DFT results

When KInO$_{2}$ (I-42d) is calculated with DFT-r2SCAN, the computed band-gap energy is 2.2 eV.
We ran r2SCAN+U on FeScO$_{3}$ (R3m) and found that its atomic volume is 11 Å^3/atom.
When NaHf$_{2}$AsS$_{3}$ (P-1) is calculated with DFT-HSE06, the computed smallest direct gap is 1.28 eV.
When BaZnOS (Cmcm) is calculated with r2SCAN+rVV10, the bulk modulus B$_{0}$ is 71 GPa.
When ordered Hf$_{0.5}$Ti$_{0.5}$O$_{2}$ (Cmmm) is calculated with DFT-HSE06, the computed smallest direct gap is 3.88 eV.
We ran DFT-r2SCAN on HgPdV$_{2}$S$_{4}$ (C2/m) and found that its formation energy is -0.8 eV atom⁻¹.
When FeO$_{2}$ (C2/m) is calculated with r2SCAN+U, the formation energy is -1.1 eV atom⁻¹.
We ran DFT-r2SCAN on CoMnO3 (C2/m) and found that its density is 5.27 g/cm³, its energy relative to the most stable decomposition products is 47 meV/atom, its cohesive energy (E$_{coh}$) is 4.99 eV atom⁻¹ and its DOS at the Fermi level is 0.15 per eV per atom.
When Fe$_{3}$CoB$_{2}$ (Cmcm) is calculated with DFT-r2SCAN, the maximum local moment m$_{max}$ is 2.54 μB, the J$_{s}$ is 1.77 T, the absolute DOS spin polarization at E$_{F}$ is 33 % and the magnetic energy difference ΔE = E$_{other}$ − E$_{FM}$ (lowest-energy other order) is 127.1 meV per magnetic atom.
When TlMgBr$_{3}$ (Pnma) is calculated with r2SCAN+rVV10, the magnetic moment per atom is 0.0 μ_B/atom.
We ran DFT-r2SCAN on AgIO$_{3}$ (R-3) and found that its atomic volume is 16 Å^3/atom. Experiment gives AgIO3 (Pca21) a volume of 15.94 Å³/atom (diffraction).
We ran DFT-r2SCAN on Li$_{6}$NpO$_{6}$ (R-3m) (remark: the magnetic order is undecided) and found that its maximum local moment m$_{max}$ is 1.03 μB, its J$_{s}$ is 0.00 T and its magnetic energy difference ΔE = E$_{other}$ − E$_{FM}$ (lowest-energy other order) is 0.0 meV per magnetic atom.